[PET-OMat-S (machine-learned potential)] Ge3C [P63mc]: elastic constant C44 = 42.11 GPa, Poisson's ratio (Hill average) = 0.281, Vickers hardness (empirical estimate) = 6.361 GPa, longitudinal speed of sound in a polycrystal = 5.047 km/s, transverse speed of sound in a polycrystal = 2.787 km/s, elastic Debye temperature = 355.5 K
[PBE] SiSn [R3m, #160], -2% (0001) biaxial strain: volume = 27.3 Å³/atom
[LDA] CdPbBi2 [P-4m2, #115]: mean Fermi velocity = 6.221 10⁵ m/s
[PBE] Mg2AgGe [F-43m]: lowest optical phonon at the zone centre (negative if imaginary) = 69.35 cm⁻¹
[PBE] ZrGeSi4N8 [Pm]: calculated band gap = 2.54 eV
[MACE-MPA-0 (machine-learned potential)] MnFePtCo5 [Pmmm, #47], under uniaxial strain of +1% in the [010] direction: volume = 12.1 Å³/atom
[r²SCAN] silicon carbide [P6_3/mmc, #194], under uniaxial strain of -1% in the [11-20] direction: calculated band gap = 0.00 eV; vs experiment: unstrained SiC (4H, P63mc): band gap 3.3 eV (indirect)
[PBEsol] Ta2WMoP4 [Pmm2, #25], under uniaxial strain of +1% in the [100] direction: volume = 14.9 Å³/atom
[r²SCAN] LaBiAl2O6 [P4/nbm, #125]: volume = 10.8 Å³/atom
[PBE] Si2CGe [P-4m2, #115]: density of states within about 0.2 eV of the Fermi level = 0.200 states/eV per atom, mean Fermi velocity = 4.830 10⁵ m/s
[PBEsol] Ga2AlN3 [P3m1, #156], +2% biaxial strain in (11-20), no Poisson relaxation: mean electron effective mass = 0.20 m_e
[rev-vdW-DF2] Sn4S3Se [Imm2]: formation energy = -0.55 eV/atom
[PBE] Ga3Al2N5 [I-4m2, #119]: hole mass (harmonic mean over directions) = 0.501 m_e
[LDA] NiAs-type CrTe [P63/mmc], +1.2% biaxial strain in the (11-20) plane: volume = 21.2 Å³/atom; vs experiment: unstrained CrTe (P63/mmc): volume 21.31 Å³/atom (diffraction)
[PBE] ZrTiC2 [Pmmn, #59]: density = 5.809 g/cm³, mean distance to the nearest neighbour = 2.221 Å, lattice constant a = 3.202 Å, lattice constant b = 4.554 Å, lattice constant c = 6.396 Å, mean distance from the C site to its 9 nearest neighbours = 2.554 Å
[PBEsol] tantalum diarsenide [I4/mmm, #139]: elastic Debye temperature = 373.7 K
[PBE] PdNi3Si2 [P-3m1, #164], at 3 gigapascals: change in volume = -1.573 %
[PBE] Sr2PdO3 [Immm, #71], +1.5% biaxial strain in (100), no Poisson relaxation: energy relative to the unstrained cell = 5.980 meV/atom, mean in-plane stress, positive in tension = 4.193 GPa
[PBE] moncheite (platinum ditelluride): density of states within about 0.2 eV of the Fermi level = 0.421 states/eV per atom, mean Fermi velocity = 5.962 10⁵ m/s
[HSE06@PBE] CdZn5Se6 [P3m1, #156]: calculated band gap = 1.88 eV; vs experiment: CdZn5Se6 (alloy, F-43m): band gap 2.43 eV (295 K, free-exciton photoluminescence)
[PBEsol] yttrium niobate [P-4m2, #115]: formation energy = -3.03 eV/atom
[r²SCANh] Al4PAs3 [Pmm2], -2.4% biaxial strain in the (001) plane, other dimensions held: calculated band gap = 1.95 eV
[PBEsol] SnBrI, 2D slab, using the PbBrI cell parameters (remark: doubtful): ionization energy = 6.29 eV
[rVV10] TaSn4S10 [P-3m1, #164]: formation energy = -0.60 eV/atom
[PBEsol] Sn2GeSi3N8 [Pm], +0.75% biaxial strain in the (001) plane: lattice constant a = 7.978 Å, lattice constant b = 3.119 Å, lattice constant c = 7.970 Å, density = 4.781 g/cm³, mean distance to the nearest neighbour = 1.803 Å, shortest distance from Ge to its first shell of neighbours = 1.811 Å
[LAK] SrAgSH [P4/nmm, #129], using the SrAgSF cell parameters (remark: doubtful): hole mass (harmonic mean over directions) = 1.175 m_e
[PBEsol] Ba2TaZrO6 [P4/mmm, #123], at 7.5 gigapascals: volume = 13.5 Å³/atom
[RPBE] RuNiAl2 [P4mm, #99], under uniaxial strain of +0.5% in the [001] direction: volume = 13.1 Å³/atom
[PET-OMat-S+D3(BJ) (machine-learned potential)] InGa5As3Bi3 [P3m1, #156]: lowest optical phonon at the zone centre (negative if imaginary) = 19.99 cm⁻¹
[SevenNet-0 (machine-learned potential)] Hf8C5 [R-3m, #166]: bulk modulus = 182 GPa
[PET-OMat-S (machine-learned potential)] lithium aluminum disulfide [R-3m, #166]: formation energy = -1.23 eV/atom
[PBE] tin diselenide, 2D slab: lowest optical phonon at the zone centre (negative if imaginary) = -85.81 cm⁻¹